First-principles data

ScCeSe₃ [Cmcm, orthorhombic]
functional: DFT-r2SCAN
volume: 24.9 Å³/atom

Zr₂AmAcO₇ [Imma, orthorhombic]
functional: DFT-r2SCAN
volume: 14.5 Å³/atom

WMoMn2P4 [P-6m2]
functional: DFT-r2SCAN
volume: 13.9 Å³/atom

Zn₂Pt₉Mg [P4/mmm, tetragonal]
functional: DFT-r2SCAN
volume: 14.9 Å³/atom

TaFe9Al2 [P4/mmm]
functional: DFT-r2SCAN
volume: 12.3 Å³/atom

C₇H₃O₂N₂Cl [P-1, triclinic]
functional: r2SCAN+rVV10
volume: 11.9 Å³/atom
measured: volume = 12.91 Å³/atom (294 K, diffraction)

LaIr2Zn5 [Immm]
functional: DFT-r2SCAN
volume: 17.9 Å³/atom

Zn₂Pd₆Ni [Fmmm, orthorhombic]
functional: DFT-r2SCAN
volume: 14.1 Å³/atom

C₁₀H₁₄N₄S₂ [P2₁/c, monoclinic]
functional: r2SCAN+rVV10
volume: 9.7 Å³/atom

C₈H₇NO₃ [Pc, monoclinic]
functional: r2SCAN+rVV10
volume: 9.0 Å³/atom
measured: volume = 9.68 Å³/atom (293 K, diffraction)

Au₅LaGe₂ [Immm, orthorhombic]
functional: DFT-r2SCAN
volume: 20.3 Å³/atom

Ga₃NiSc₆ [P2₁/m, monoclinic]
functional: DFT-r2SCAN
volume: 19.5 Å³/atom

C₁₇H₁₅BrO [C2, monoclinic]
functional: r2SCAN+rVV10
volume: 9.7 Å³/atom

BaSrAuO3 [C2/m]
functional: DFT-r2SCAN
volume: 17.2 Å³/atom

RhFeMg₄La₂ [Amm2, orthorhombic]
functional: DFT-r2SCAN
volume: 23.4 Å³/atom

Pt₃CoLa₂As₄ [P-4m2, tetragonal]
functional: DFT-r2SCAN
volume: 19.3 Å³/atom

CrHf₂Si₂ [P4/mbm, tetragonal]
functional: DFT-r2SCAN
volume: 16.4 Å³/atom

Pr₃Si₂ [P4/mbm, tetragonal]
functional: DFT-r2SCAN
volume: 27.2 Å³/atom

MnZn₄Se₅ [R3m, rhombohedral]
functional: DFT-r2SCAN
volume: 23.2 Å³/atom

Pt₆Rh₂Co [Fmmm, orthorhombic]
functional: DFT-r2SCAN
volume: 14.6 Å³/atom

AlGa₂Au₄Ca [R-3m, rhombohedral]
functional: DFT-r2SCAN
volume: 19.2 Å³/atom

C₄₄H₃₀N₄ [P-1, triclinic]
functional: r2SCAN+rVV10
volume: 9.6 Å³/atom

Rb₅SbS₄Br₂ [Amm2, orthorhombic]
functional: r2SCAN+rVV10
volume: 37.0 Å³/atom

Al₃RhY₂ [P6₃/mmc, hexagonal]
functional: DFT-r2SCAN
volume: 19.2 Å³/atom